Simulation summary

When In2SnSe4 (space group Pnma) is calculated with r²SCAN+rVV10, the volume per atom is 25.2 Å³/atom.
When tetragonal ZnSiBi₂ (space group #122) is calculated with r²SCAN+rVV10, the volume per atom is 30.1 Å³/atom.
When tetragonal Cd₂HgMgS₄ (space group #121) is calculated with DFT (r2SCAN), the volume per atom is 24.8 Å³/atom.
We ran r²SCAN+rVV10 on MgB4 (space group Pnma) and found that its volume per atom is 8.8 Å³/atom. When it is measured, the volume is 9.04 Å³/atom (diffraction).
When trigonal Cs₃NdP₂O₈ (space group #164) is calculated with DFT (r2SCAN), the volume per atom is 18.5 Å³/atom.
We ran DFT (r2SCAN) on cubic Ga₂Sc₆N (space group #225) and found that its volume per atom is 18.8 Å³/atom.
We ran HSE06+D3 on orthorhombic AgSbS₂ (space group #62) and found that its volume per atom is 22.2 Å³/atom. Measurements on AgSbS2 (C2/c) find a volume of 23.17 Å³/atom (diffraction).
When orthorhombic Ta₂Bi₂BaO₉ (space group #42) is calculated with hybrid DFT (HSE06), the volume per atom is 14.4 Å³/atom. Experimentally, Ta2Bi2BaO9 (I4/mmm) has a volume of 14.09 Å³/atom (diffraction).
We ran DFT (r2SCAN) on rhombohedral Cr₂Sr₃O₈ (space group #166) and found that its volume per atom is 13.8 Å³/atom. In experiments on Cr2Sr3O8 (R-3m), the volume is 13.89 Å³/atom (diffraction).
We ran r²SCAN+rVV10 on cristobalite-type BAsO₄ and found that its volume per atom is 11.2 Å³/atom. Experiment gives it a volume of 11.26 Å³/atom (diffraction).
When Ag2ZnSiTe3S (space group Cm) is calculated with r²SCANh, the volume per atom is 27.3 Å³/atom.
When hexagonal GaZnBa (space group #187) is calculated with DFT (r2SCAN), the volume per atom is 28.6 Å³/atom.
When orthorhombic Hf₄UN₆ (space group #63) is calculated with DFT (r2SCAN), the volume per atom is 12.4 Å³/atom.
When Sr2InOsO6 (space group P21/c) is calculated with DFT (r2SCAN), the volume per atom is 13.1 Å³/atom.
When trigonal ZrSeS (space group #156) is calculated with r²SCAN+D4, the volume per atom is 24.6 Å³/atom.
When orthorhombic BiY₃O₇ (space group #63) is calculated with hybrid DFT (HSE06), the volume per atom is 13.7 Å³/atom.